Calculated properties

Crystal & Symmetry & Case & observed & Theory & Remark & Result \\
\hline
Hg1 S1 Se1 Zn1 (11-20) surface & R3m & 8.1 Å thick & - & HSE06@PBE & - & valence band maximum below the vacuum level 6.3 eV \\
aluminium tribromide & C2/m & two-dimensional crystal, 2L & - & HSE06@PBE & - & electron affinity (EA) 2.8 eV \\
alpha-cristobalite-like carbon dioxide (001) surface & - & 5.6 Å thick & - & r2SCAN meta-GGA & - & computed E$_g$ (direct) 6.128 eV \\
fcc elemental tin (111) surface & - & 5.6 Å thick & Sn (I41/amd): mean surface energy 0.685 J/m² (in Sn vapour, wire stretching) & DFT (PBEsol) & - & surface energy 0.3 J/m^2 \\
α-quartz SiO2 & P3121 & (0001) surface, 5.5 Å film & SiO2 (amorphous): ionisation energy 9.4 eV & HSEsol & - & valence band maximum below the vacuum level 9.6 eV \\
K3NaTa2Nb2O12 & P-4m2 & - & - & SevenNet-l3i5+D3(BJ) (machine-learned potential) & - & formation energy per atom -2.6 eV/atom \\
wurtzite ZnSe & P63mc & (10-10) surface, 6.9 Å film & bulk ZnSe (wurtzite, P63mc): band gap 2.8 eV & r2SCAN meta-GGA & - & computed E$_g$ (direct) 2.372 eV \\
Mo3 Se2 Te6 W1 & P3m1 & neutral tellurium vacancy (site 3 of 6), 36-atom cell, μ$_i$ = μ$_i$(pure element) & - & DFT (PBE) & doubtful: it includes the strain energy of another functional's geometry & energy of formation 2.2 eV \\
ScTaO4 & C2/m & (001) surface, 6.5 Å film & - & DFT (PBE) & - & valence band maximum below the vacuum level 6.6 eV \\
CaC2-type lutetium dicarbide (100) surface & - & 8.8 Å thick & - & revPBE+D3(BJ) & doubtful: it includes the strain energy of another functional's geometry & surface energy 1.8 J/m^2 \\
Ge4 S1 Te3 & Pm & neutral tellurium on the germanium site (site 4 of 4), 32-atom cell, μ$_i$ = μ$_i$(pure element) & - & DFT (PBEsol) & - & energy of formation 1.0 eV \\
MgO & Fm-3m & (110) surface, 4.5 Å film & bulk MgO (rocksalt, Fm-3m): band gap 7.5 eV (direct) & PBE0@PBE & - & computed E$_g$ (direct) 3.602 eV \\
Hg5 Se2 Te3 & R3m & - & - & PET-MAD-S 1.6 (machine-learned potential) & - & wavenumber of the lowest-lying optical phonon at the Brillouin zone centre (negative if imaginary) 13.64 cm⁻¹ \\
CsAsF6 & R-3 & (11-20) surface, 11.1 Å film & - & HSE06@PBE & - & valence band maximum below the vacuum level 11.0 eV \\
As1 In3 P2 & Imm2 & - & - & PET-OMat-S (machine-learned potential) & - & wavenumber of the lowest-lying optical phonon at the Brillouin zone centre (negative if imaginary) 58.38 cm⁻¹ \\
nickel monosilicide (010) surface & Pmmn & 9.8 Å thick & NiSi (Pnma): work function 4.82 eV & PW91 & - & workfunction 4.9 eV \\
Al2 As5 Ga1 In2 & Cm & zinc dopant on an indium site (site 2 of 2), 1-in-6 replacement & - & DFT (PBEsol) & - & computed HOMO-LUMO gap 0.000 eV \\
Mo1 N1 Ta1 (100) surface & P4/nmm & 7.7 Å thick & - & PET-MAD-S 1.6 (machine-learned potential) & - & surface energy 3.4 J/m^2 \\
zinc-blende indium monobismuthide & - & - & InBi (P4/nmm): volume 29.88 Å³/atom (diffraction) & PET-OMat-S (machine-learned potential) & - & volume 40 Å³ per atom \\
Sc2F3Br3 & R3 & sheet, 5 layers & - & PBE0+D3(BJ) & doubtful: the step to a band edge, which was taken from another method's bands, may not hold here & computed energy gap 1.7 eV \\
trilithium hexafluoroferrate & P-31m & - & - & DFT-LDA & - & maximum site-projected spin moment 3.875 μB \\
Cu1 La1 O4 Sr1 & I4mm & neutral lanthanum vacancy, 35 atoms/cell & - & DFT (PBEsol) & - & average DOS within approximately ±0.4 eV of the Fermi level 0.306 states/eV per atom \\
aluminium trichloride & C2/m & two-dimensional crystal, 2L & - & PBE+D3(BJ) & - & mean NN distance 2.330 Å; distance between the outermost atomic planes 8.568 Å; mean interlayer distance 5.898 Å \\
lead monoselenide & - & slab model of the (110) surface, roughly 9 Å in thickness, outermost Pb sites occupied by Mg & - & HSE06@PBE & - & valence band maximum below the vacuum level 5.2 eV \\